HSE12s run on AlRuHf₄C₂ (P6̄m2) finished: volume per atom = 16 Å³ per atom
PET-OMat-S (machine-learned potential) run on In8P7As (P3m1) finished: volume per atom = 27 Å³ per atom
GFN1-xTB (tight binding) run on GeSiC₂ (P4̄m2), pressure: 2.5 GPa finished: volume per atom = 12 Å³ per atom
r2SCAN meta-GGA run on Ni₄Nb₄SiGe₃ (I4mm), uniaxial strain ∥ [110]: +0.75% finished: volume per atom = 14 Å³ per atom
HSE06 hybrid DFT run on CoPS (Pmn21), +1% uniaxial strain along [100] finished: volume per atom = 13 Å³ per atom
DFT (PBEsol) run on PbPtSbO₆ (P312) finished: volume per atom = 14 Å³ per atom
SevenNet-0 (machine-learned potential) run on WIr7 (Fm-3m) finished: volume per atom = 15 Å³ per atom
rigid-ion Morse (force field) run on SnCa₂O₄ (Pbam), (001) biaxial strain, ε = +1.5% finished: volume per atom = 13 Å³ per atom; vs measured: unstrained SnCa2O4 (Pbam): volume = 13.02 Å³/atom (diffraction)
DFT-LDA run on Sc₂O₃ (P6₃/mmc) finished: volume per atom = 12 Å³ per atom; vs measured: Sc2O3 (Ia-3): volume = 11.96 Å³/atom (diffraction)
HSE06 hybrid DFT run on AuSr₂P (R3̄m) finished: volume per atom = 32 Å³ per atom
r2SCAN meta-GGA run on purple plague (AuAl2) (Fm-3m), +2.4% biaxial strain in the (001) plane finished: volume per atom = 18 Å³ per atom; vs measured: unstrained AuAl2 (Fm-3m): volume = 18.00 Å³/atom (diffraction)
SOGGA run on Pt₂Nb₃Ta₃ (Pmm2) finished: volume per atom = 17 Å³ per atom
vdW-DF-C09 run on MgCs₂IBr₃ (Immm) finished: volume per atom = 39 Å³ per atom
vdW-DF-cx run on Al₄N₃P (P4̄3m), (001) biaxial strain, ε = +2.25% finished: volume per atom = 13 Å³ per atom
MACE-MPA-0 (machine-learned potential) run on SnLa₃O (Imm2) finished: volume per atom = 28 Å³ per atom
PET-OMAD-S (machine-learned potential) run on SnSb₂O₆ (C2/c) finished: volume per atom = 13 Å³ per atom
DFT (PBEsol) run on Zn₂Ag₂Y (I4/mmm), (110) biaxial strain, ε = +1.2% finished: volume per atom = 19 Å³ per atom
DFT (PBEsol) run on Sn5S2Te3 (Cm) finished: volume per atom = 28 Å³ per atom
PBEsol+D3(BJ) run on Ca₃SiO (Imma) finished: volume per atom = 19 Å³ per atom; vs measured: Ca3SiO (Pnma): volume = 20.98 Å³/atom (diffraction)
SevenNet-0 (machine-learned potential) run on Ge₅Si₂C (P3m1), uniaxial strain ∥ [112̄0]: -1.5% finished: volume per atom = 19 Å³ per atom
r2SCAN meta-GGA run on Zn₂AuBa (R3m) finished: volume per atom = 25 Å³ per atom
r2SCAN meta-GGA run on rock-salt NbC (Fm-3m) finished: volume per atom = 11 Å³ per atom; vs measured: volume = 11.16 Å³/atom (diffraction)
r2SCAN meta-GGA run on PbCs₂I₄ (C2/m) finished: volume per atom = 49 Å³ per atom
HSE06 hybrid DFT run on IrMnSrP₂ (I4̄m2) finished: volume per atom = 18 Å³ per atom